{"compound": "LaMnSi", "space_group": "P4/nmm, tetragonal", "method": "SevenNet-0 (machine-learned potential)", "ΔE_f [eV/atom]": -0.52}
{"compound": "La2YFe3Si6", "space_group": "C2/m, monoclinic", "method": "MS0", "ΔE_f [eV/atom]": -0.40}
{"compound": "SnGeSi4", "space_group": "P3m1, trigonal", "method": "TM", "ΔE_f [eV/atom]": 0.10}
{"compound": "CsRbTeSe", "space_group": "P3m1, trigonal", "method": "WC", "ΔE_f [eV/atom]": -0.89}
{"compound": "karrooite (MgTi2O5)", "method": "LDA", "ΔE_f [eV/atom]": -3.41, "experiment": "formation enthalpy = -2509 kJ/mol (298 K, NIST-JANAF thermochemical tables)"}
{"compound": "SnPb3S3Se", "space_group": "R3m", "method": "r²SCAN", "ΔE_f [eV/atom]": -0.61}
{"compound": "CdHfO3", "space_group": "R-3, rhombohedral", "method": "LDA", "remark": "doubtful: it includes the strain energy of another functional's geometry", "ΔE_f [eV/atom]": -2.86}
{"compound": "TaNb2Al", "space_group": "P4/mmm, tetragonal", "method": "PBEsol", "ΔE_f [eV/atom]": -0.16}
{"compound": "HgRhF6", "space_group": "R-3, rhombohedral", "method": "vdW-DF-cx", "remark": "doubtful: it includes the strain energy of another functional's geometry", "ΔE_f [eV/atom]": -1.64}
{"compound": "ScRu2Ga", "space_group": "Fm-3m, cubic", "method": "PET-OMAD-S (machine-learned potential)", "ΔE_f [eV/atom]": -0.43}
{"compound": "CaHN", "space_group": "Pnma", "method": "vdW-DF-cx", "ΔE_f [eV/atom]": -1.08}
{"compound": "InGa3P3Sb", "space_group": "P3m1, trigonal", "method": "PET-MAD-S 1.6 (machine-learned potential)", "ΔE_f [eV/atom]": -0.34}
{"compound": "Ga3Al4Sb7", "space_group": "R3m", "method": "PBEsol", "ΔE_f [eV/atom]": -0.12}
{"compound": "TiWSSe3", "space_group": "P3m1, trigonal", "method": "r²SCAN", "remark": "doubtful: it includes the strain energy of another functional's geometry", "ΔE_f [eV/atom]": -0.85}
{"compound": "Nb2ReZn", "space_group": "P4/mmm, tetragonal", "method": "PET-OMat-S (machine-learned potential)", "ΔE_f [eV/atom]": -0.08}
{"compound": "InGaB3As5", "space_group": "Cm", "method": "PBEsol", "ΔE_f [eV/atom]": 0.08}
{"compound": "CdNiSnSe4", "space_group": "I-4", "method": "MACE-MPA-0 (machine-learned potential)", "remark": "not the ground state", "ΔE_f [eV/atom]": -0.33}
{"compound": "Pd2Si", "space_group": "P4/nmm", "method": "MACE-MPA-0 (machine-learned potential)", "ΔE_f [eV/atom]": -0.62, "experiment": "Pd2Si (P-62m): formation enthalpy = -240 kJ/mol, or -0.828 eV/atom (298 K)"}
{"compound": "Rh7Al", "space_group": "Fm-3m", "method": "RPA@r2SCAN", "ΔE_f [eV/atom]": -0.27}
{"compound": "Ga5SbAs4", "space_group": "I-4", "method": "HSE06", "ΔE_f [eV/atom]": -0.41}
{"compound": "CsCuC2", "space_group": "P42/mmc", "method": "LDA", "remark": "doubtful: it includes the strain energy of another functional's geometry", "ΔE_f [eV/atom]": 0.41}
{"compound": "Ga4Ge4TeS3", "space_group": "Pm", "method": "r2SCAN+rVV10", "ΔE_f [eV/atom]": -0.44}
{"compound": "CaZrP", "space_group": "P4/nmm, tetragonal", "method": "r²SCAN", "ΔE_f [eV/atom]": -1.08}
{"compound": "Ba2SrPbSe4", "space_group": "P2/m, monoclinic", "method": "vdW-DF3-opt1", "ΔE_f [eV/atom]": -1.73}
{"compound": "YIr2B2", "space_group": "Fddd, orthorhombic", "method": "r2SCAN+SOC", "ΔE_f [eV/atom]": -0.84}
{"compound": "BaAgCu", "space_group": "P-6m2, hexagonal", "method": "PBEsol", "ΔE_f [eV/atom]": -0.09}
{"compound": "Pb2NiN2", "space_group": "Fmmm", "method": "SevenNet-l3i5 (machine-learned potential)", "ΔE_f [eV/atom]": 0.56}
{"compound": "KMgBiBr6", "space_group": "P312, trigonal", "method": "PBEsol", "ΔE_f [eV/atom]": -1.37}
{"compound": "KSeO2Br", "space_group": "P2_1/m, monoclinic", "method": "PBEsol", "ΔE_f [eV/atom]": -1.18}
{"compound": "Ag2HgGeSe2Te2", "space_group": "Fmm2, orthorhombic", "method": "HSE06", "remark": "doubtful: it includes the strain energy of another functional's geometry", "ΔE_f [eV/atom]": -0.23}
{"compound": "Sb4Se3", "space_group": "Pnma", "method": "r2SCAN+D3(BJ)", "ΔE_f [eV/atom]": -0.12}
{"compound": "In2Ga2As3Sb", "space_group": "Amm2, orthorhombic", "method": "PBEsol", "ΔE_f [eV/atom]": -0.18}